Calculated properties

At the SevenNet-0 (machine-learned potential) level, Rb3CO3F [P6_3/m] shows a mean atomic volume of 20.1 A^3/atom. In experiments on Rb3CO3F (R-3c), the volume is 18.92 Å³/atom (diffraction).
At the r2SCAN level, Ca2Co2CSi [C2/m] shows a lattice parameter along the a axis of 7.081 Å, a b-axis lattice constant of 8.876 Å, a unit-cell edge length c of 3.828 Å, a volumetric mass density of 3.907 g/cm3, an average nearest-neighbor distance of 2.101 Å and a mean bond length at the C site for 2-fold coordination of 1.745 Å.
At the mBEEF level, the Ca-La-Cu compound Ca2LaCu [P4mm] shows an E_form of -0.04 eV atom⁻¹.
At the HSE06 level, magnesium zinc sulfide (MgZnS2) [I-42d] (at 3 GPa) shows a calculated bandgap energy of 4.14 eV.
According to HSE12s, the Ta-Ni-Pt compound Ta6NiPt3 [Amm2] (-1.5% biaxial strain in the (100) plane) has a mean atomic volume of 16.2 A^3/atom.
According to r2SCAN, KInSiGeO6 [C2] has a highest zone-center phonon frequency of the computed cell of 987.1 cm^-1 and a mixing enthalpy with respect to C2/c KInGe2O6 and C2/c KInSi2O6 of 3.998 meV atom⁻¹.
According to PBEsol, Mg2CdZnSe2S2 [Amm2] has an E_form of -0.97 eV atom⁻¹.
At the PBEsol level, zirconium zinc tin carbide (Zr4ZnSnC2) [P-6m2] shows an E_form of -0.73 eV atom⁻¹.